Calculations on BaIrPb in P4/nmm, No. 129 with PET-MAD-S 1.6 (machine-learned potential) yield a bulk modulus K of 31 GPa.
Calculations on GeAs₂Te₄ in R3̄m, No. 166 with HSEsol yield a computed minimum direct band gap of 0.499 eV.
With PET-OMAD-S (machine-learned potential), we obtain for rorisite (CaFCl) in P4/nmm (-1.2% biaxial strain in the (001) plane) a mean atomic volume of 16.5 Å3/atom. When unstrained CaFCl (P4/nmm) is measured, the volume is 17.23 Å³/atom (diffraction).
Calculations on BiGaO₂S in P4mm, No. 99 with PBEsol+D3(BJ) yield a hole eff. mass (directional harmonic avg.) of 0.633 m_e.
With PET-OMat-S (machine-learned potential), we obtain for Sr2Zn4Ga3Sn in P-4m2 (+2.4% biaxial strain in the (110) plane) a mean atomic volume of 22.6 Å3/atom.
With rev-vdW-DF2, we obtain for Cu₂MoCl₆ in R3̄, No. 148 a net magnetic moment μ of 0.22 μB per atom.
With hybrid DFT (HSE06), we obtain for KAl₂TaO₆ in R3̄, No. 148 a conduction-band effective mass of 1.25 m_e.
With MS-PBEl, we obtain for Mg₃Sn₅ in Pmmm, No. 47 (on the lattice of In3Sn5) a computed bandgap of 0.00 eV.